Calculated properties

Task: estimate the optB88-vdW result for rock-salt tin telluride [Fm$\bar{3}$m, No. 225].
Answer: V/N 34 Å3/atom
In experiments on it, the volume is 31.11 Å³/atom (diffraction).

Task: estimate the HSE06 result for ordered Ge$_{0.5}$Si$_{0.5}$O$_{2}$ [Cmmm, No. 65] (applied [001]–[100] shear of +1.5%).
Answer: calculated bandgap 5.3 eV

Q: What does optB88-vdW give for YZrCu2Al2 [P-6m2]?
A: The density of electronic states g(E) within roughly 0.2 eV on either side of the Fermi level is 0.812 states/eV per atom.

Q: What does WC give for ordered Ba$_{0.5}$Sr$_{0.5}$FeS$_{3}$ [Fm$\bar{3}$m, No. 225]?
A: The density of electronic states g(E) within roughly 0.2 eV on either side of the Fermi level is 0.792 states/eV per atom, the near-E$_{F}$ spin polarization is -37.06 % and the maximum local spin moment is 2.539 μB.

Q: What does rev-vdW-DF2 give for LaPtGe$_{2}$Sn [I4mm, No. 107]?
A: The softest optical mode frequency at q = 0 (negative if unstable) is 47.88 cm-1.

Task: estimate the SG4 result for Mg2CdSnS4 [R3m].
Answer: V/N 19 Å3/atom

Task: estimate the r2SCAN result for red lead [Pbam, No. 55].
Answer: static dielectric constant ε$_{0}$ 23
In the lab, Pb3O4 (P42/mbc) shows a static permittivity of 17.8 (at 400 MHz).

Task: estimate the PBEsol+D3(BJ) result for strontium pyroantimonate [Imma, No. 74].
Answer: calculated bandgap 1.4 eV
Experiment gives Sr2Sb2O7 (Imma) a band gap of 3.86 eV (powder, UV-vis diffuse reflectance).